Crystal  Space group  Functional  Average volume per atom [Å3/atom]  measured
hexagonal Zr6ReBi2  P-62m  r2SCAN  22.8  -
tetragonal ordered Mg0.2Cd0.8Te  I-4m2  r2SCAN+rVV10  34.4  -
monoclinic Ag2ZnIn2S5  Cm  HSE06  23.7  -
Cd3SbCl3  Pm  r2SCAN+rVV10  32.0  -
monoclinic RbNbCl6  C2/c  r2SCAN+rVV10  26.6  -
tetragonal MoGeSi  I4mm  r2SCAN  14.2  -
rhombohedral Pm2SCl2  R-3m  rev-vdW-DF2  25.6  -
rhombohedral Sc2BiAs  R-3m  r2SCAN+rVV10  23.3  -
orthorhombic Pd2Ga  Pnma  r2SCAN  14.6  volume = 14.54 Å³/atom (diffraction)
tetragonal MgHgZn2Se4  I-42m  r2SCAN+rVV10  24.8  -
hexagonal ordered LaI1.5Cl1.5  P-6  r2SCAN  32.6  -
tetragonal BaCu6As4  I4/mmm  r2SCAN  17.8  -
SrSeO4  I41/a  r2SCAN  13.9  SrSeO4 (P21/c): volume = 14.52 Å³/atom (diffraction)
hexagonal ScFeGe  P-62m  r2SCAN  16.4  -
orthorhombic TaNbCo  Fmmm  r2SCAN  15.3  -
monoclinic AgSe  C2/m  optB86b-vdW  23.5  -